* MoTe$_2$, 2D sheet: DFT (PBE) ionization potential (IP) 4.88 eV
* ZrTaC (space group R3m): MS2 electronic DOS in a window of about ±0.2 eV centered on the Fermi energy 0.610 states/eV per atom, average v$_F$ 4.157 10⁵ m/s
* PbSi$_5$C$_6$ (space group P3m1): PET-OMAD-S+D3(BJ) (machine-learned potential) mean atomic volume 11.3 Å³ per atom
* wurtzite MgO (space group P63mc), +2% biaxial strain in the (11-20) plane: r2SCAN meta-GGA harmonic average of the effective mass of holes over crystal directions 1.099 m_0
* TiTaSiGe (space group Pmmm), -1% biaxial strain in the (001) plane: DFT (PBE) mean atomic volume 15.8 Å³ per atom
* InGaSb$_2$ (space group Cm): DFT (PBEsol) ΔE$_f$ -0.01 eV atom⁻¹
* Pb$_2$SnTiO$_6$ (space group P4/mmm): r2SCAN+rVV10 ΔE$_f$ -2.18 eV atom⁻¹
* Ba$_3$Ti$_2$O$_7$ (space group Fmm2), under biaxial strain of -1% in the (001) plane: DFT (PBEsol) E$_{strain}$ 2.805 meV/atom, average of the two in-plane principal stresses (tension taken as positive) -2.970 GPa
* In$_3$Al$_2$As$_5$ (space group Cm): r2SCAN meta-GGA mean atomic volume 26.0 Å³ per atom
* SnS$_2$, 2D sheet: DFT-LDA average in-plane Young's modulus Y$_{2D}$ 72.75 N/m
* Al6P5As (space group P-4m2), at 1 GPa: DFT (PBEsol) relative volume variation -1.150 %
* fluorite SiO$_2$: GW (G₀W₀@PBE) computed minimum direct energy gap 3.519 eV [measured: SiO2 (P42/mnm): optical gap 8.75 eV (single crystal, 290 K, optical absorption threshold)]
* beta-CdH$_2$O$_2$, +1.5% uniaxial deformation along [11$\bar{2}$0]: DFT-LDA E$_{strain}$ 0.573 meV/atom, uniaxial stress σ (positive in tension) 1.312 GPa
* ZrSiC$_2$ (space group P6$_3$mc): DFT (PBEsol) (remark: without LO-TO splitting) highest Γ-point phonon frequency 822 cm-1
* Sn$_2$SSe, 2D sheet: DFT (PBE) (remark: doubtful: the k-points may have missed a band edge, or a crossing of bands) electron affinity 3.43 eV
* Mo3Te (space group Fm-3m): DFT-LDA (remark: doubtful) average v$_F$ 2.703 10⁵ m/s
* CoNiSi$_4$ (space group R$\bar{3}$m): PET-OMAD-S (machine-learned potential) mean atomic volume 12.7 Å³ per atom
* CuPt-ordered InGaAs$_2$, under biaxial strain of +4.5% in the (0001) plane: DFT (PBEsol) cell length a 4.342 Å, lattice parameter c 19.95 Å, mass per unit volume 5.113 g cm⁻³, average nearest-neighbor distance 2.538 Å, min. As–1NN distance 2.454 Å, longest As bond length in the first coordination shell 2.651 Å
* NiCr$_2$O$_4$ (space group Fd$\bar{3}$m), under biaxial strain of +3% in the (001) plane: r2SCAN meta-GGA electronic DOS in a window of about ±0.4 eV centered on the Fermi energy 0.349 states/eV per atom, spin polarization near E$_F$ 100 %, maximum local spin moment 2.848 μB, E$_{strain}$ -3.357 meV/atom, average of the two in-plane principal stresses (tension taken as positive) 4.898 GPa [measured: unstrained NiCr2O4 (Fddd): ordered moment 1.83 μB (for Ni, 2 K, neutron powder diffraction)]
* Cs$_2$PbCl$_3$I$_3$ (space group R3m): SevenNet-l3i5+D3(BJ) (machine-learned potential) min. optical phonon freq. at Γ (imag. as negative) 12.42 cm-1
* rock-salt SiC, under biaxial strain of +1% in the (001) plane: PET-MAD-S 1.6 (machine-learned potential) mean atomic volume 8.3 Å³ per atom [measured: unstrained SiC (R3m): volume 10.33 Å³/atom (diffraction)]
* Ga2NP (space group R3m): DFT (PBE) mean atomic volume 16.4 Å³ per atom
* HfSeTe, 2D sheet: DFT (PBE) computed minimum direct energy gap 0.638 eV
* SnGeSi$_2$O$_8$ (space group Cmmm), under biaxial strain of +0.8% in the (001) plane: MACE-MPA-0 (machine-learned potential) mean atomic volume 9.6 Å³ per atom